Calculated properties

DFT (PBE) predicts that RbKAu6S4 (Cm) (-0.75% uniaxial strain along [001]) has a lattice constant a of 20.37 Å, a b of 4.453 Å, a c of 8.447 Å, a theoretical density of 6.841 g/cm^3, an average nearest-neighbor distance ⟨d_NN⟩ of 2.497 Å and a minimum first-shell distance around K of 3.277 Å.

r2SCAN+rVV10 gives PbFCl-type CaFCl (external pressure of 5 GPa) a theoretical VBM–CBM gap of 6.16 eV.

DFT (PBE) predicts that 8H-SiC has a directionally averaged hole effective mass (harmonic mean) of 0.628 m_0. As measured, SiC (6H, P63mc) has a hole mass of 1 m_e (p-type, Hall measurements).

PET-MAD-S 1.6 (machine-learned potential) gives delta1-MoN a VRH shear modulus G of 113.7 GPa, a polycrystalline Young's modulus (Hill) of 297.8 GPa, a c11 of 416.8 GPa, a c12 of 173.6 GPa, a c13 of 166.1 GPa and a c33 of 511.9 GPa. In the lab, MoN (P63mc) shows a shear modulus of 190 GPa (ultrasonic sound velocities).

PET-OMat-S (machine-learned potential) gives D022 GaMn3 (#139) (under uniaxial strain of +3% in the [100] direction) a volume of 12.5 A^3/atom.

RPBE predicts that cubic SnSrO3 (#221) (remark: doubtful: the gap is so narrow that the bands may be inverted) has an effective mass of electrons of 0.12 m_0.

DFT (PBEsol) predicts that SnSi2Ge3 (P3m1) (-2% uniaxial strain along [0001]) has a lattice constant a of 4.071 Å, a c of 9.770 Å, a theoretical density of 4.651 g/cm^3, an average nearest-neighbor distance ⟨d_NN⟩ of 2.419 Å, a minimum first-shell distance around Sn of 2.547 Å and a maximum distance from Sn to its first-shell neighbors of 2.607 Å.

DFT (PBEsol) predicts that GaAlN2 (Ima2) has a formation energy per atom of -1.06 eV per atom.

MS2 gives a freestanding sheet of InSbSe3 (constrained to the BiSbSe3 lattice) (remark: doubtful) a VBM depth below vacuum of 5.52 eV.

DFT (r2SCAN) predicts that NbCsO3 (#38) has a directionally averaged hole effective mass (harmonic mean) of 2.687 m_0.

DFT (PBE) gives C11b NbSi2 (I4/mmm) (+1% biaxial strain in the (001) plane) a lowest Γ-point phonon frequency excluding acoustic modes (imaginary reported as negative) of 258.5 cm-1.

SevenNet-0 (machine-learned potential) gives Nb3Te4 (#176) (under uniaxial strain of -3% in the [1-100] direction) a volume of 26.1 A^3/atom. As measured, unstrained Nb3Te4 (P63/m) has a volume of 25.69 Å³/atom (diffraction).

r2SCAN+rVV10 predicts that Tl2Ga2SbBi3 (#6) has an electronic DOS in a window of about ±0.2 eV centered on the Fermi energy of 0.449 states/eV per atom.

SevenNet-l3i5 (machine-learned potential) gives NiPtCoFe (#47) ((001) in-plane biaxial strain of -0.75%) a volume of 12.2 A^3/atom.

rigid-ion Morse (force field) gives SnTiSr2O6 (#225) a volume of 12.7 A^3/atom.

PET-MAD-S 1.6 (machine-learned potential) gives a freestanding sheet of BiSbSe3 (-2% equibiaxial in-plane strain) (remark: without LO-TO splitting) a highest phonon wavenumber at q = 0 (without LO–TO splitting) of 210 cm-1.